Simulation summary

HSE03 predicts that a 2D slab of antimony tritelluride has a calculated bandgap energy of 0.95 eV. PBE gives Ca4PtO6 [R-3c] (on the lattice of Sr4PtO6) a calculated bandgap energy of 2.21 eV. LDA predicts that Co2Al5 [C2/m] (+0.8% biaxial strain in the (100) plane) has a calculated bandgap energy of 0.00 eV. PBE gives monoclinic ScGaSi2O7 [C2] a calculated bandgap energy of 4.03 eV. Experimentally, unstrained Gd2O3 (Ia-3) has a band gap of 5.4 eV (at an unstated temperature). HSE06 gives hexagonal Gd2O3 [P-3m1] (+2% biaxial strain in the (0001) plane) a calculated bandgap energy of 5.17 eV. r2SCAN gives tetragonal Ti2CaBaO6 [P4/mmm] (at 12 GPa) a calculated bandgap energy of 2.37 eV. PW91 gives Ga3AlSb4 [Cm] (+2.4% biaxial strain in the (001) plane) a calculated bandgap energy of 0.00 eV. HSE06@PBE gives trigonal cadmium metaarsenate [P-31m] a calculated bandgap energy of 3.89 eV. PBE+D3(BJ) gives Cd3S2Se [P3m1] a calculated bandgap energy of 0.71 eV. PBEsol predicts that orthorhombic NiMnCoFe [Pmmm] (on the lattice of FeCoPdNi) has a calculated bandgap energy of 0.00 eV. HSE06@PBE predicts that tetragonal Zn5CaO6 [P-4m2] has a calculated bandgap energy of 2.66 eV. HSE06@PBE predicts that tetragonal ordered W0.5Mo0.5O3 [P4/nmm] (-0.5% biaxial strain in the (110) plane) has a calculated bandgap energy of 1.43 eV. PBE gives trigonal InBN2 [P3m1] a calculated bandgap energy of 0.84 eV. PBE gives orthorhombic AlSr3As3 [Cmce] a calculated bandgap energy of 0.97 eV. PBEsol predicts that Mg3Zn2O5 [C2/m] (+1.6% biaxial strain in the (001) plane, other dimensions held) has a calculated bandgap energy of 2.16 eV. HSE06@PBE gives cubic ordered Ge2.5Si0.5N4 [F-43m] (+3% biaxial strain in the (111) plane, other dimensions held) a calculated bandgap energy of 2.49 eV.